Formula  Symmetry  System  Functional  Cell volume per atom [Å3/atom]  experiment
NaLiCuF$_{6}$  #149  -  DFT (PBEsol)  12.1  -
Au$_{2}$CuSn  #225  pressurized to 4 GPa  rSCAN  17.1  -
Sr$_{3}$PbO$_{4}$  #221  -  HSE06 hybrid DFT  17.2  -
SrCaMgPAs  #36  biaxial ε$_{∥}$ = +3.6%, (100) plane  mBEEF  27.7  -
ordered Al$_{0.5}$Ga$_{0.5}$N  #164  -  MACE-MPA-0 (machine-learned potential)  9.0  -
MoCoGaC  #186  -  HSE06 hybrid DFT  11.6  -
LaNiPtSn$_{2}$  #129  -  PET-OMat-S (machine-learned potential)  21.7  -
SrRuTeO$_{6}$  #149  -  r2SCAN meta-GGA  14.2  -
AgHg$_{2}$InSe$_{4}$  #5  -  GAM  31.9  -
InGa$_{6}$As$_{3}$Sb$_{4}$  #160  -  DFT (PBEsol)  26.9  -
LaZnIn  #186  -  PET-MAD-S 1.6 (machine-learned potential)  25.6  -
soda ash (Na$_{2}$CO$_{3}$)  #194  biaxial ε$_{∥}$ = -1%, (0001) plane  BEEF-vdW  12.6  unstrained Na2CO3 (C2/m): volume = 11.39 Å³/atom (110 K, diffraction)